Calculated properties

* AuCsPRb in Ama2: r²SCAN volume 33 A^3/atom
* potassium tetrachloroaurate(III) in P21/c: GGA-PBEsol volume 28 A^3/atom; vs experimental value: volume 27.61 Å³/atom (diffraction)
* ScTe8Y3 in C2: r²SCAN volume 30 A^3/atom
* Pd3Se4 in C2/m: HSE volume 19 A^3/atom
* Ba2ZnNAs in P21/m: r²SCAN volume 26 A^3/atom
* Mo2IrPt5 in Amm2: GGA-PBEsol volume 15 A^3/atom
* As4Ga3In2Sb in I-4m2: GGA-PBEsol volume 26 A^3/atom
* Al2NiSc in Cmcm: SevenNet-0 (machine-learned potential) volume 16 A^3/atom
* Al10NbRu2TaTi2 in I4/mmm: PET-OMAD-S (machine-learned potential) volume 15 A^3/atom
* As2Mg2Sc in P-3m1: r²SCAN volume 21 A^3/atom
* GaRu4Y5 in P4/mmm: PET-OMAD-S (machine-learned potential) volume 20 A^3/atom
* Al10Co2NbTi in I4/mmm: GGA-PBEsol volume 15 A^3/atom
* Bi4Cl4SSe3 in Pm: r2SCAN+D4 volume 28 A^3/atom
* In2O5Zn2 in R3m: HSE volume 13 A^3/atom
* PdRb2SSe in Imm2: GGA-PBEsol volume 27 A^3/atom
* Cu2Li3Ni7 in Pmm2: MACE-MPA-0 (machine-learned potential) volume 11 A^3/atom
* AlBa4Ca8Pb3 in Cm: PET-OMat-S (machine-learned potential) volume 41 A^3/atom
* cadmium diarsenide in Pna21: PET-OMAD-S+D3(BJ) (machine-learned potential) volume 26 A^3/atom
* La4S3Sb in Pmmm: r²SCAN volume 28 A^3/atom
* Ge2Ni6Si2Ti in Amm2: MACE-MPA-0 (machine-learned potential) volume 13 A^3/atom
* CrFe8MoRh2 in P-4m2: MACE-MPA-0 (machine-learned potential) volume 12 A^3/atom
* melilite-type CuO7Si2Sr2: MACE-MPA-0 (machine-learned potential) volume 14 A^3/atom
* Au3AgBi2In2 in Pmmm: GGA-PBEsol volume 22 A^3/atom
* Co3Ga4Mn in P4/mmm: GGA-PBEsol volume 12 A^3/atom